First-principles data

Ag2Ni3Sn2 [Cm] (under biaxial strain of -4.5% in the (010) plane) was studied in LAK, where its density of states within about 0.2 eV of the Fermi level equals 0.524 states/eV per atom. Within PBE, PtNiAlAs [Pmn2_1] is found to have a formation energy of -0.50 eV/atom. TiSi5N8 [I-4] was studied in MACE-MPA-0 (machine-learned potential) (remark: without LO-TO splitting), where its highest zone-center phonon equals 827 cm-1. Within PBE0@PBE, MgAl2S2Se2 [C2] is found to have a calculated band gap of 4.58 eV. Within PBEsol, ordered Ga0.5Al0.5N [P3m1] (+3% biaxial strain in (0001), no Poisson relaxation) is found to have a mean distance to the nearest neighbour of 1.943 Å, a shortest distance from N to its first shell of neighbours of 1.917 Å and a longest distance from N to its first shell of neighbours of 1.987 Å. Within HSEsol, wurtzite AlN [P63mc] is found to have a calculated smallest direct gap of 5.366 eV. When it is measured, the band gap is 6.2 eV (2H, 300 K). Within MACE-MPA-0 (machine-learned potential), ordered Ge0.25Si0.75 [Pmn2_1] (under biaxial strain of +1.5% in the (001) plane) is found to have a volume of 21.4 Å³/atom. Within r2SCAN, LiIn [R-3m] is found to have a volume of 21.3 Å³/atom. Measurements on LiIn (Fd-3m) find a volume of 19.53 Å³/atom (diffraction). In2Al2BN5 [R3m] was studied in PET-MAD-S 1.6 (machine-learned potential), where its lowest optical phonon at the zone centre (negative if imaginary) equals 30.79 cm⁻¹. Within vdW-DF-cx, ZnGeO2 [P4/nmm] is found to have a formation energy of -1.17 eV/atom. Within PBE, 4H-zinc sulfide (under biaxial strain of +3% in the (0001) plane) is found to have a volume of 21.1 Å³/atom. Experimentally, unstrained ZnS (4-layer polytype, P63mc) has a volume of 19.81 Å³/atom (diffraction). Within LDA, MoReS4 [C2/m] (+2% strain applied along the [001] axis) is found to have a calculated band gap of 0.00 eV. Within SevenNet-0 (machine-learned potential), Li3Ni3TeO8 [R-3m] (under biaxial strain of -2.4% in the (0001) plane) is found to have a volume of 9.9 Å³/atom. Within PBE, NbMoO4 [Cmmm] is found to have a density of states within about 0.2 eV of the Fermi level of 0.570 states/eV per atom. YbScSi2 [Amm2] (-0.75% biaxial strain in the (100) plane) was studied in MACE-MPA-0 (machine-learned potential), where its volume equals 20.0 Å³/atom. β-rhenium tetrachloride (+1% strain applied along the [001] axis) was studied in PBE+D3(BJ), where its volume equals 24.2 Å³/atom. Within SevenNet-l3i5 (machine-learned potential), PbGeSiO6 [P2] is found to have a volume of 18.3 Å³/atom. ordered NiGe0.125Si0.875 [Cm] was studied in MACE-MPA-0 (machine-learned potential), where its volume equals 12.3 Å³/atom. A two-dimensional (2D) nanosheet of ZrPtS4 (ΔL/L0 = +2% along the in-plane direction orthogonal to a shortest lattice vector, other dimensions clamped) was studied in SevenNet-0 (machine-learned potential) (remark: without LO-TO splitting), where its highest zone-center phonon equals 317 cm-1. Ca5As3H [P6_3/mcm] (under biaxial strain of -1% in the (0001) plane) was studied in PBE, where its electron effective mass equals 0.82 m_e. ordered Ge1.5Si1.5N4 [R3] (+1.6% biaxial strain in (0001), no Poisson relaxation) was studied in LDA, where its hole mass (harmonic mean over directions) equals 1.372 m_e and its mean in-plane stress, positive in tension equals 9.051 GPa. Ba2Fe2OS2F2 [I4/mmm] (-1.2% strain applied along the [001] axis) was studied in PBE, where its magnetic moment equals 0.87 μB/atom. SnSiGe2 [R3m] was studied in PBEsol, where its density equals 4.896 g/cm³ and its mean distance to the nearest neighbour equals 2.459 Å. SnSi7C8 [P3m1] (-3% uniaxial strain along [0001]) was studied in PBEsol, where its static dielectric constant equals 11.0.